DFT results

HSE predicts that MnZrI6 (P-31c) has a calculated band gap of 2.42 eV.
r²SCAN gives the (11̄1) facet of NiTi₇(CO₃)₁₆ (P1̄) (spin-unpolarized) (remark: perhaps lowered by a distortion) a specific surface energy of 0.49 J/m².
r2SCAN+rVV10 gives PbCN2 (Pnma) (remark: no self-trapped carrier was found) an energy gain upon hole self-trapping of 0.00 eV.
r2SCAN+rVV10 predicts that Zn₃Ga₂Se₆ (C2) has an E_f of -0.77 eV per atom.
r2SCAN+rVV10 predicts that Ca₉Sn₃O₂ (P4/mmm) has a magnetic moment of 0.00 μB/atom.
r2SCAN+rVV10 predicts that AgCdZnGaS₄ (I4̄) has a B0 of 72 GPa.
GGA-PBEsol predicts that Sc5S7 (C2/m) has an average surface energy of the equilibrium crystal shape of 0.65 J/m², a fractional area of the dominant set of symmetry-equivalent faces on the Wulff polyhedron of 46 %, an equilibrium crystal shape (ECS) flatness of 1.14, an elongation ratio of the Wulff shape of 1.04, a degree of sphericity of the equilibrium crystal habit of 0.88 and a formation energy of a 5 nm nanoparticle of -1.873 eV per atom.
r2SCAN+rVV10 predicts that Ba4SbAsO (I4mm) has a crystal density of 5.24 g/cm³, an E_hull (compound itself excluded from the hull) of -5 meV per atom and a crystal binding energy relative to isolated atoms of 4.33 eV per atom.
r2SCAN+rVV10 gives HgIn4Te3 (P-3m1) a V/N of 34.4 Å³/atom.
r²SCAN gives Sc₃CoC₄ (Immm) (face: (1 1 2)) a surface energy γ of the (112) face with its energetically favored termination of 1.67 J/m² and a work function Φ of the (112) surface (lowest-energy termination) of 3.28 eV.
HSEsol gives Bi₈Al₁₆PoSe₃₁ (P1) a crystal density of 5.23 g/cm³ and an E_hull (compound itself excluded from the hull) of 11 meV per atom.
r2SCAN+rVV10 predicts that LaMgHg (P6̄2m) has an elongation ratio of the Wulff shape of 1.03, an equilibrium crystal shape (ECS) flatness of 1, a fractional area of the dominant set of symmetry-equivalent faces on the Wulff polyhedron of 39 %, an average surface energy of the equilibrium crystal shape of 1.074 J/m², a formation energy of a 5 nm nanoparticle of -0.266 eV per atom and a degree of sphericity of the equilibrium crystal habit of 0.97.
r²SCAN predicts that the (101̄1) facet of Mn₄Fe₃Al (R3̄m) has a specific surface energy of 1.80 J/m².
r²SCAN gives Ba₂Sr(BO₃)₂ (C2/m) an E_f of -3.05 eV per atom.
GGA-PBEsol predicts that YHfSn (P4/nmm) has a crystal density of 8.57 g/cm³, an E_hull (compound itself excluded from the hull) of 15 meV per atom and a total DOS at the Fermi energy of 0.76 per eV per atom.
r2SCAN+rVV10 predicts that RaCu₂BiSb (P4/nmm) has a V/N of 25.1 Å³/atom.
r²SCAN predicts that BaPdGa (P2₁3) has a crystal density of 6.36 g/cm³, an E_hull (compound itself excluded from the hull) of -33 meV per atom, a crystal binding energy relative to isolated atoms of 3.70 eV per atom and a total DOS at the Fermi energy of 0.64 per eV per atom.
r²SCAN gives the (101̄0) facet of Pd₅AuIn₃ (P6₃/mcm) a specific surface energy of 1.16 J/m².
r²SCAN gives the (211) facet of HfZrTc₂ (Fm3̄m) a specific surface energy of 2.63 J/m².
HSE gives PbCuAsO₄ (P1̄) a calculated Eg (direct) of 3.41 eV and a calculated band gap including spin-orbit coupling of 3.07 eV.
r²SCAN gives the (100) facet of Ni₂SiO₄ (Fd3̄m) a specific surface energy of 1.55 J/m².
r2SCAN+rVV10 predicts that NH₄SnBr₃ (Pna2₁) (spin-unpolarized) has a V/N of 18.5 Å³/atom.
the study of a defect (r2SCAN, against HSE06's band edges, with one trapped carrier's self-interaction removed) predicts that Sr at the Zr position in Zr₃TiO₈ (I4̄2m) has an E_f(defect) at EF = (EV + EC)/2 for the most favorable chemical potentials of 1.04 eV.
QSGW with the vertex gives monoclinic ZrO₂ a vertex-corrected QSGW band gap of 6.26 eV and an Eg^dir (QSGW + vertex) of 6.30 eV. In experiments on it, the band gap is 5.5 eV and the smallest direct gap is 5.3 eV (monoclinic, electron energy loss spectroscopy).